* rhombohedral LiCaTeI (space group R3m, #160): LDA volume 36.4 Å³/atom
* cubic HfPtSi (space group F-43m, #216): r2SCAN volume 18.6 Å³/atom [experiment: HfPtSi (Pnma): volume = 15.91 Å³/atom (diffraction)]
* monoclinic Nb4VCrC2N4 (space group Cm, #8), -3% biaxial strain in the (100) plane: PBEsol volume 9.6 Å³/atom
* triclinic C2BrNO (space group P-1, #2), at 1.5 GPa: rVV10 volume 16.4 Å³/atom
* CuAl2-type Ta2Ni (space group I4/mcm), +2% biaxial strain in the (100) plane: SevenNet-l3i5 (machine-learned potential) volume 15.9 Å³/atom [experiment: unstrained Ta2Ni (I4/mcm): volume = 15.69 Å³/atom (diffraction)]
* orthorhombic Sr4NiPtCu2P4 (space group Imm2, #44), +2% biaxial strain in the (001) plane: PBEsol volume 20.8 Å³/atom
* monoclinic In5PN2Sb2 (space group C2/m, #12): vdW-DF-cx volume 20.7 Å³/atom
* monoclinic La2Y2GePTe2 (space group P2/m, #10): PBEsol volume 28.2 Å³/atom
* orthorhombic PSF3 (space group Pmn21, #31), at 0.5 GPa: LDA volume 15.7 Å³/atom
* tetragonal Ca4Sc2Ga4O13 (space group I-42m, #121): SevenNet-l3i5 (machine-learned potential) volume 17.0 Å³/atom
* monoclinic Be2Hg4TeSe5 (space group Cm, #8), -1.5% biaxial strain in the (001) plane: PET-OMAD-S+D3(BJ) (machine-learned potential) volume 23.6 Å³/atom
* triclinic C5H3ClN2O2 (space group P1, #1), at 6 GPa: optB88-vdW volume 9.2 Å³/atom [experiment: C5H3ClN2O2 (P1) at ambient pressure: volume = 11.50 Å³/atom (100 K, diffraction)]
* monoclinic In2GaAlP4 (space group Cm, #8): HSE06 volume 22.9 Å³/atom
* monoclinic In2AlGaTe4 (space group Cm, #8): HSE06 volume 32.4 Å³/atom
* tetragonal ordered Hg0.75Zn0.25Se (space group I-42m, #121): PBEsol volume 27.0 Å³/atom
* SrAl2C2 (space group P-3m1), -1% biaxial strain in the (0001) plane: PBEsol volume 13.7 Å³/atom
* trigonal CsK2ScP2O8 (space group P-3m1, #164), +2.4% uniaxial strain along [11-20]: vdW-DF2 volume 15.6 Å³/atom [experiment: unstrained CsK2ScP2O8 (P-3m1): volume = 14.72 Å³/atom (293 K, diffraction)]
* orthorhombic WCo (space group Pmma, #51), +1.5% biaxial strain in the (001) plane: LDA volume 12.6 Å³/atom
* orthorhombic ZrGeO4 (space group Cmmm, #65), -1.5% uniaxial strain along [100]: SevenNet-l3i5 (machine-learned potential) volume 11.4 Å³/atom [experiment: unstrained ZrGeO4 (I41/a): volume = 10.41 Å³/atom (diffraction)]
* rhombohedral ordered GaTe0.5S0.5 (space group R3m, #160), at 4 GPa: r²SCAN+rVV10 volume 23.6 Å³/atom
* tetragonal BaNbNO2 (space group P4mm, #99): PBEsol volume 14.2 Å³/atom
* Ti6Rh2Mn3Co (space group I4mm): r2SCAN volume 13.5 Å³/atom
* hexagonal Na3Sr3AsSb2 (space group P-62m, #189): WC volume 29.7 Å³/atom
* BaAu2Sn (space group R-3m): WC volume 27.2 Å³/atom